Simulation summary

MoRu2Al (Fm-3m) by DFT (r2SCAN) -> a 6.084 Å
TaMoN (P4/nmm), C substituting for N, 1 in 8 by DFT-PBE -> a 3.099 Å, lattice parameter c 7.819 Å, ⟨d⟩ from the doped site to its 6 NNs 2.193 Å, atomic volume change ΔΩ/Ω0 0.360 %
GaAlBi2 (P-4m2) by DFT-PBEsol -> a 4.480 Å, lattice parameter c 6.340 Å, theoretical density 6.715 g/cc, average distance from each atom to its closest neighbor 2.743 Å, Bi–neighbour distance averaged over the 4 closest atoms 2.744 Å
PtTe (R-3m) by rev-vdW-DF2 -> a 3.992 Å, lattice parameter c 20.13 Å, theoretical density 11.58 g/cc, average distance from each atom to its closest neighbor 2.622 Å, average layer-to-layer distance 6.709 Å; vs lab value: a = 3.961, c = 19.815 Å (ZrCl-type rhombohedral, 200 K, hexagonal setting, single crystal x-ray diffraction)
VW (Cmmm), Ti(V) defect, Ti doping level: 25% by DFT-PBE -> a 3.116 Å, b-axis length 4.479 Å, lattice parameter c 4.343 Å, ⟨d⟩ from the doped site to its 8 NNs 2.700 Å, atomic volume change ΔΩ/Ω0 2.130 %
ZrTiN2 (R-3m) by DFT-PBEsol -> a 3.103 Å, lattice parameter c 30.41 Å
In2PAs (P3m1), Si(In) defect (site 3 of 6), substituted fraction x = 1/18 by DFT (LDA) -> a 4.190 Å, lattice parameter c 20.37 Å, ⟨d⟩ from the doped site to its 4 NNs 2.395 Å, atomic volume change ΔΩ/Ω0 -0.910 %
Ni2Al5 (P63/mmc) by DFT (r2SCAN) -> a 7.774 Å, lattice parameter c 7.403 Å
HfTiN2 (P4/mmm) by DFT (r2SCAN) -> a 3.111 Å, lattice parameter c 4.396 Å
α-potassium bifluoride, Na(K) defect, substituted fraction x = 1/8 by DFT (r2SCAN) -> a 5.551 Å, lattice parameter c 6.605 Å, ⟨d⟩ from the doped site to its 8 NNs 2.536 Å, atomic volume change ΔΩ/Ω0 -3.458 %
sulvanite-type Cu3TaS4 (P-43m), As substituting for S, 6.25% As by DFT (r2SCAN) -> a 5.507 Å, ⟨d⟩ from the doped site to its 4 NNs 2.441 Å, atomic volume change ΔΩ/Ω0 0.674 %
Ta3S2 (Aem2), Nb(Ta) defect (site 4 of 4), substituted fraction x = 1/24 by DFT-PBE -> a 7.528 Å, b-axis length 17.39 Å, lattice parameter c 5.648 Å, ⟨d⟩ from the doped site to its 3 NNs 2.475 Å, atomic volume change ΔΩ/Ω0 0.056 %
GaAl2B2N5 (Cm) by DFT-PBEsol -> a 14.96 Å, b-axis length 2.873 Å, lattice parameter c 4.183 Å, interaxial angle β in the conventional cell 106.2 °
YAuCu4 (F-43m) by DFT-PBE -> a 7.147 Å
Si4GeC3 (P-43m), Al(Si) defect, substituted fraction x = 1/16 by DFT-PBE -> a 4.695 Å, ⟨d⟩ from the doped site to its 4 NNs 2.142 Å, atomic volume change ΔΩ/Ω0 0.554 %
TlPbI3 (thallium lead iodide) (Cmcm) by DFT-PBEsol -> a 4.570 Å, b-axis length 14.88 Å, lattice parameter c 11.67 Å; vs lab value: a = 4.622, b = 14.871, c = 11.814 Å (295 K, powder X-ray diffraction, on the paper's own axes)
SnSi4CGe4 (Cm) by DFT-PBE -> a 12.85 Å, b-axis length 3.838 Å, lattice parameter c 9.582 Å
HfZrN2 (Pm), B substituting for N (site 1 of 6), 1 in 12 by DFT (r2SCAN) -> a 5.615 Å, b-axis length 3.240 Å, lattice parameter c 7.929 Å, ⟨d⟩ from the doped site to its 6 NNs 2.286 Å, atomic volume change ΔΩ/Ω0 1.593 %
GaAs (gallium arsenide), (110)-cut slab, with a thickness of about 8 Å by DFT-PBEsol -> a 4.023 Å, b-axis length 5.690 Å, average distance from each atom to its closest neighbor 2.438 Å, z_max − z_min of the atomic positions 6.489 Å
CoNiSi4 (P4/mmm) by DFT-PBEsol -> a 3.772 Å, lattice parameter c 5.333 Å
Ti4CS (I-4m2) by DFT-PBE -> a 4.464 Å, lattice parameter c 9.312 Å, theoretical density 4.215 g/cc, average distance from each atom to its closest neighbor 2.152 Å, smallest interatomic separation 2.067 Å
Sc5GaN6 (C2/m) by DFT-PBEsol -> a 16.19 Å, b-axis length 3.132 Å, lattice parameter c 5.446 Å
Ba2CuO2Se (P4/mmm) by DFT-PBE -> a 4.076 Å, lattice parameter c 7.608 Å
WSSe (Cm) by PBE+D3(BJ) -> a 12.68 Å, b-axis length 3.220 Å, lattice parameter c 5.572 Å, theoretical density 8.722 g/cc, average distance from each atom to its closest neighbor 2.447 Å, interaxial angle β in the conventional cell 99.17 °